formula & space group & system & theory & remark & ω$_{max}$(Γ) [cm-1] & expt. \\
\hline
La$_2$W$_4$SiGe$_3$C$_2$ & I4mm, tetragonal & - & r²SCAN & without LO-TO splitting & 729 & - \\
HfTaV4 & F-43m & - & r²SCAN & without LO-TO splitting & 300 & - \\
Ba$_3$Al$_2$MoO$_9$ & P$\bar{3}$m1, trigonal & 4 GPa & HSE06 & without LO-TO splitting & 786 & - \\
SnSi3CGe3 & Amm2 & - & LDA & without LO-TO splitting & 642 & - \\
ScAgCuZn & F$\bar{4}$3m, cubic & - & PET-MAD-S 1.6 (machine-learned potential) & without LO-TO splitting & 232 & - \\
CoPt$_2$NiSi$_2$ & R3m, rhombohedral & -0.75% (0001) biaxial strain & PBEsol & without LO-TO splitting & 401 & - \\
SnSe$_2$O$_6$ & P2$_1$/c, monoclinic & -2.4% (100) biaxial strain & SevenNet-l3i5 (machine-learned potential) & without LO-TO splitting & 826 & - \\
NbPd2 & I4/mmm & - & PBEsol & without LO-TO splitting & 206 & - \\
ZrS$_2$ (zirconium disulphide) & Fd$\bar{3}$m, cubic & - & r²SCAN & without LO-TO splitting & 330 & ZrS2 (P-3m1): highest zone-centre phonon = 335 cm⁻¹ (Raman at room temperature) \\
MoV & Pm$\bar{3}$m, cubic & - & HSEsol & without LO-TO splitting & 316 & - \\
InAl$_3$As$_4$ & P3m1, trigonal & - & SOGGA & without LO-TO splitting & 370 & - \\
tetragonal Bi2ZnSrCs2 & P-4m2, No. 115 & - & HSE12 & without LO-TO splitting & 147 & - \\
L1₂-ordered Pt$_3$Ag & - & +1% uniaxial deformation along [110] & EAM (force field) & without LO-TO splitting & 189 & - \\
VPd$_2$Pt & P4/mmm, tetragonal & -0.8% (100) biaxial strain & HSE06 & without LO-TO splitting & 220 & - \\
rock-salt strontium monoxide & Fm$\bar{3}$m, cubic & -0.8% uniaxial deformation along [111] & PBEsol & without LO-TO splitting & 209 & unstrained SrO (Fm-3m): highest zone-centre phonon = 227 cm⁻¹ (infrared dielectric response) \\
V4S3O3 & C2 & - & PBEsol & without LO-TO splitting & 559 & - \\